Computed values

[PET-OMat-S (machine-learned potential)] AgCdSn2Sr (I-4m2): bulk modulus B0 = 43 GPa
[HSE06 hybrid DFT] Br4ORbV (C2): formation enthalpy = -1.50 eV/atom
[rev-vdW-DF2] alpha-copper indium diselenide: cell volume per atom = 25.0 Å3/atom [expt.: volume = 24.30 Å³/atom (293 K, diffraction)]
[rev-vdW-DF2] SrZn2P2 (P-3m1): cell volume per atom = 20.7 Å3/atom
[PET-MAD-S 1.6 (machine-learned potential)] KZrF5 (Immm): formation enthalpy = -3.79 eV/atom
[r2SCAN meta-GGA] GeLiPSe (R3m): cell volume per atom = 21.5 Å3/atom
[MS-PBEl] gallium vanadate (I4_1/amd), under 6 GPa pressure: calculated minimum direct energy gap = 3.139 eV
[r2SCAN meta-GGA] IrAg2In3 (P2/m): D_calc = 10.92 g cm⁻³, mean NN distance = 2.812 Å, cell length a = 4.784 Å, length of lattice vector b = 3.094 Å, unit-cell parameter c = 7.744 Å, interaxial angle β in the conventional cell = 93.18 degrees
[HISS] Co3Ga4Ti (P4/mmm): calculated energy gap = 0.00 eV
[r2SCAN meta-GGA] BaCaGe2Zn2 (P-3m1), keeping the BaCaZn2Sn2 lattice: density of states within about 0.2 eV of the Fermi energy = 0.073 states/eV per atom
[DFT (PBEsol)] BaRh2As (R-3m) (remark: without LO-TO splitting): highest optical phonon frequency at Γ = 226 cm⁻¹
[DFT (PBEsol)] 2H-cuprous aluminate, +1.6% equibiaxial strain in (10-10): lowest zone-center optical phonon frequency (negative if imaginary) = 81.79 cm⁻¹